First-principles data

Compound & Space group & System & experiment & Method & Remark & Result \\
\hline
FeSb3Se4Y8 & R-3m & - & - & DFT-PBEsol & - & formation energy from the elements -1.28 eV atom⁻¹ \\
Co2Ir & P-6m2 & (11-20) slab, 7.8 Å film & - & DFT-PBEsol & not the ground state & electron work function 4.72 eV \\
NbO10Ta2V & Pm & - & - & DD-RSH-CAM & - & calculated energy gap 4.92 eV \\
Ge3N8Si2Sn & R-3m & B substituting for Si, 1 in 4 & - & DFT-PBEsol & - & energy of substitution 3.32 eV \\
AlAs3In2 & Cmc2_1 & - & - & TASK & - & hole conductivity effective mass (directional harmonic mean) 0.232 m0 \\
CoPtSe4 & P2/m & - & - & DFT-r2SCAN & doubtful: it includes the strain energy of another functional's geometry & formation energy from the elements -0.37 eV atom⁻¹ \\
WMoS2Se2 & P3m1 & - & WMoS2Se2 (alloy, P63/mmc): optical gap 1.74 eV (nanostructure, UV-Vis absorbance) & DD-r2SCANH & - & calculated largest energy gap near the Fermi level 1.311 eV; calculated E_LUMO − E_HOMO 1.311 eV \\
CrSn2 & Fddd & - & - & AM05 & not the ground state; doubtful: it includes the strain energy of another functional's geometry & formation energy from the elements 0.35 eV atom⁻¹ \\
TlCu3S2 & C2/m & (110) surface, 10.9 Å film & - & DFT-PBEsol & - & surface formation energy 0.39 J m-2 \\
Sc3AgZn8 & P3m1 & - & - & r2SCAN+SOC & - & D(E) averaged from about 0.4 eV below to about 0.4 eV above E_F 0.529 states/eV per atom \\
Ba3In2O6 & I4/mmm & Zr substituting for In, 1 in 6 & - & DFT-PBEsol & - & energy of substitution -5.17 eV \\
Au5Co & - & (101)-oriented film, about 11 Å thick ({331} on the underlying cubic axes), with Ni for the outermost Au & - & DFT-PBEsol & - & mean NN distance 2.543 Å; out-of-plane distance between the outermost atoms 9.414 Å; separation between a replacement atom and the closest atom in the rest of the thin film 2.369 Å \\